## Ag2Nb3Se6Te (010) [Amm2], t_film = 15.2 Å
DFT-HSE06 results
theoretical band gap: 0.00 eV

## Ti2Sn2SSe7 [P1], neutral Se vacancy (site 4 of 5), 36-atom cell
rVV10 results
mean outward shift of the defect site's first shell of neighbours: 0.276 Å
largest shift of a host atom: 0.438 Å

## In2Al3P3As2 [Imm2]
MACE-MPA-0 (machine-learned potential) results
bulk modulus: 78 GPa

## SnSe3 (100) [P2_1/m], t_film = 16.8 Å
DFT-HSE06 results
remark: doubtful: it includes the strain energy of another functional's geometry
surface energy: 0.09 J/m²

## CdZn3O4 [Pmn2_1], Se at the O position (Se_O) (site 1 of 3), 1 out of 16
r2SCAN+rVV10 results
theoretical widest gap near the Fermi level: 0.793 eV
theoretical gap between filled and empty levels: 0.793 eV
experiment: CdZn3O4 (alloy, P63mc): band gap 2.46 eV (film, near-band-edge luminescence)

## BaCa2As2O8 [R-3]
optB88-vdW results
theoretical widest gap near the Fermi level: 3.977 eV
theoretical gap between filled and empty levels: 3.977 eV

## GeBi2Te4 [R-3m], Re at the Bi position (Re_Bi), 1 out of 8
DFT-r2SCAN results
remark: doubtful: it includes the strain energy of another functional's geometry
substitution energy: 2.42 eV

## MnFe3Co2SnSi [P-4m2]
DFT-PBEsol results
net magnetic moment: 1.13 μB per atom

## LaAu2In2 (100) [I4/mmm], t_film = 4.4 Å
SOGGA results
work function: 4.18 eV

## Y2Rh2Zn (010) [C2/c], t_film = 10.6 Å
DFT-PBEsol results
density of states within about 0.2 eV of the Fermi level: 0.601 states/eV per atom

## CoCu3Au4In4 [P2/m]
PET-OMat-S (machine-learned potential) results
bulk modulus: 86 GPa

## Nb2W2Mo3 (100) [C2/m], t_film = 5.0 Å
DFT-HSE06 results
density of states within about 0.2 eV of the Fermi level: 0.928 states/eV per atom

## Y2IrNi (010) [Amm2], t_film = 5.8 Å
r2SCAN+rVV10 results
surface energy: 1.79 J/m²

## BiSeCl [P21/m]
HSE06+D3(BJ) results
volume: 28.5 Å³ per atom

## Rh2CuAl3 [P4/mmm]
HISS results
density of states within about 0.2 eV of the Fermi level: 0.169 states/eV per atom

## La2Sc2Ge2N [I4/mmm], neutral Ge-on-Sc antisite (Ge_Sc), 35 atoms per supercell, pure elements as reference
PET-OMat-S (machine-learned potential) results
formation energy: 2.78 eV

## Zn4STe3 [I-42m], P at the S position (P_S), 1 out of 4
DFT-r2SCAN results
lattice constant a: 5.904 Å
lattice constant c: 11.92 Å
mean distance from the doped site to its 4 nearest neighbours: 2.311 Å
change in volume per atom: -0.317 %

## monoclinic double perovskite MgLa2HfO6, N at the O position (N_O) (site 1 of 3), 1 out of 24
r2SCAN+rVV10 results
remark: doubtful: it includes the strain energy of another functional's geometry
substitution energy: 5.57 eV

## V5Rh4Pd [P4/mmm], Ti at the vanadium position (Ti_V) (site 1 of 3), Ti doping level: 20%
optB88-vdW results
density of states within about 0.4 eV of the Fermi level: 1.118 states/eV per atom

## CrTiZrN3 (110) [I4mm], t_film = 6.5 Å
DFT-r2SCAN results
work function: 2.86 eV

## HfTi2Al2, (100) film, roughly 7 angstroms thick, using the ordered phase's crystallographic axes, outermost aluminum atoms replaced by magnesium
DFT-PBEsol results
mean distance to the nearest neighbour: 2.754 Å
height between the outermost atoms: 6.383 Å
distance from a replaced site to the nearest atom of the rest of the film: 2.798 Å

## Tl2Cu2SnSe4 (110) [Fmm2], t_film = 16.0 Å
SevenNet-0 (machine-learned potential) results
surface energy: 0.08 J/m²

## Sn2ZrTiO6 [I4mm]
DFT (LDA) results
hole mass (harmonic mean over directions): 0.473 m_e

## HfTa5N6 [P-3m1]
DFT-HSE06 results
density of states within about 0.4 eV of the Fermi level: 0.232 states/eV per atom